Compound, Symmetry, Case, experiment, Method, Remark, Work function φ [eV]
Pt2GeSi(100) surface, Pmn21, d_slab = 5.4 Å, -, PBE, -, 4.74
rock-salt ZrN(110) surface, -, d_slab = 11.3 Å, ZrN (Fm-3m): work function = 3.9 eV, AM05, -, 2.15
LaCu2Sn2(100) surface, P4/nmm, d_slab = 6.8 Å, -, r2SCAN, -, 4.02
CoAuAs2S2(100) surface, P21, d_slab = 5.9 Å, -, PBE, -, 4.80
ScInSe3, P3m1, "two-dimensional crystal, 2-layer", -, r²SCAN+D3(BJ), "doubtful: the k-mesh, or the interpolation on it, may be too coarse", 3.81
rutile VO2, P42/mnm, "(001) surface, 7.0 Å film", VO2 (P21/c): work function = 4.81 eV, LDA, -, 4.83
FeS, -, "Li atom occupying a Fe lattice site (Li(Fe)) in a sheet, 25% Li substitution", -, r2SCAN, doubtful, 5.03
CaBe2Ge2(100) surface, P4/nmm, d_slab = 5.9 Å, -, WC, -, 4.09
W3MoSi8(010) surface, Cmmm, d_slab = 7.9 Å, -, PBE, -, 4.46
GeSb2Se4, R3m, "sheet, 2 layers", -, rev-vdW-DF2, doubtful, 4.65
alpha-Ti(11-20) surface, P63/mmc, d_slab = 7.3 Å, Ti (P63/mmc): work function = 4.33 eV, PBE, -, 3.20
Zn, -, "film, in (10-10) orientation,, approximately 11 Å thick, with In on the outermost Zn sites", -, rev-vdW-DF2, -, 3.86